Calculated properties

Q: What does r2SCAN+U give for Rh2Ga3FeCu4O11 (P3m1, No. 156)?
A: The formation energy with respect to competing phases is 36 meV per atom.

Q: What does r²SCAN give for ScLaGe2 (Pnma, No. 62) (without spin polarization)?
A: The mean atomic volume is 23 Å^3/atom.

Task: estimate the r2SCAN+rVV10 result for NbGaCoS4 (P2_1/m, No. 11).
Answer: ρ_calc 4.28 g/cm³, formation energy with respect to competing phases 74 meV per atom, cohesive energy 4.76 eV atom⁻¹ and N(E_F) 0.33 per eV per atom

Q: What does r2SCAN+U+rVV10 give for Fe2O3·5H2O (C2)?
A: The mean atomic volume is 9 Å^3/atom.

Q: What does r²SCAN give for a NiCoCr3SiC(100) slab (F-43m, No. 216)?
A: The surface formation energy is 2.7 J/m2.

Q: What does r²SCAN give for the (110) surface of Ag2TaSbO6 (C2/m)?
A: The surface formation energy is 0.8 J/m2.

Q: What does r²SCAN give for TiGeRuO6 (Pc, No. 7)?
A: The calculated band gap is 0.1 eV.

Task: estimate the r²SCAN result for Ga2MgGeO6 (P-1, No. 2).
Answer: mean atomic volume 11 Å^3/atom

Task: estimate the a test of r2SCAN's magnetic order (no splitting calculated) result for Fe2Se3 (diiron triselenide) (P-3m1, No. 164).
Answer: average altermagnetic splitting ⟨ΔE⟩ from HSE06 0.000 eV

Task: estimate the r²SCAN result for Ca3O2 (P-3m1, No. 164).
Answer: ρ_calc 2.79 g/cm³, formation energy with respect to competing phases 119 meV per atom, cohesive energy 4.84 eV atom⁻¹ and N(E_F) 0.19 per eV per atom

Task: estimate the r2SCAN+rVV10 result for SnSb3Te (R-3m).
Answer: B_0 33 GPa

Task: estimate the r²SCAN result for CuCr2V (P2_1/m, No. 11).
Answer: magnetization M 0.0 Bohr magnetons per atom

Q: What does r²SCAN give for La3NiGe2 (Pnma)?
A: The site magnetic moment (max.) is 0.11 μ_B, the J_s is 0.07 T, the abs(P(E_F)) is 51 % and the ferromagnetic stabilization energy relative to the lowest competing magnetic order is 15 meV per magnetic atom.

Task: estimate the r²SCAN result for Be5Te3Se2 (I-4m2, No. 119).
Answer: ρ_calc 4.77 g/cm³, formation energy with respect to competing phases 34 meV per atom and cohesive energy 3.71 eV atom⁻¹

In the lab, LaF3 (P-3c1) shows an optical gap of 10.1 eV (295 K, synchrotron VUV absorption edge).
Q: What does DD-RSH-CAM with spin-orbit coupling give for LaF3 (lanthanum(III) fluoride) (P6_3/mmc, No. 194)?
A: The calculated band gap is 12.6 eV.

Measurements on DyFeO3 (Pnma) find a volume of 11.31 Å³/atom (293 K, diffraction).
Q: What does r²SCAN give for hexagonal dysprosium ferrite (P6_3cm, No. 185)?
A: The mean atomic volume is 12 Å^3/atom.

Task: estimate the HSE06+D3 result for PtO7N2 (P2_1/c, No. 14).
Answer: calculated min. direct gap 3.23 eV and ρ_calc 4.49 g/cm³

Q: What does r2SCAN+D4 give for W26S53 (P1, No. 1)?
A: The monolayer ionization potential is 5.95 eV, the vacuum potential step across an isolated monolayer is 0.14 eV, the calculated band gap increase from bulk to freestanding monolayer is 0.48 eV, the net magnetic moment per unit area of a freestanding monolayer is 0 μB per nm² and the area-normalized exfoliation energy is 15.5 meV Å⁻².

Q: What does r²SCAN give for a Mo3VMgN6(10-12) slab (P-6c2, No. 188)?
A: The surface formation energy is 2.2 J/m2.

Q: What does r²SCAN give for GaCo2YO5 (P6_3/mmc, No. 194)?
A: The E(lowest collinear) − E(spin spiral) is 1.5 meV per magnetic atom, the spin-spiral twist rate q is 702 ° per nm, the real-space periodicity of the spiral magnetic order is 5 Å and the deviation from collinearity of the nearest mutually rotated spins in the spin spiral is 60 deg.

Task: estimate the r2SCAN+rVV10 result for BaCaSi (P-62m).
Answer: mean atomic volume 33 Å^3/atom

In experiments on NbAs (tetragonal, I41md), the bulk modulus is 180 GPa (high-pressure XRD).
Task: estimate the r²SCAN result for NbAs (niobium monoarsenide) (Pnma, No. 62).
Answer: B_0 145 GPa

Q: What does r²SCAN give for Sc2BeSiO6 (P2_1/c, No. 14)?
A: The mean atomic volume is 9 Å^3/atom.

Task: estimate the r2SCAN+U result for WTi2O6 (Pmn2_1, No. 31).
Answer: ρ_calc 6.39 g/cm³ and formation energy with respect to competing phases 14 meV per atom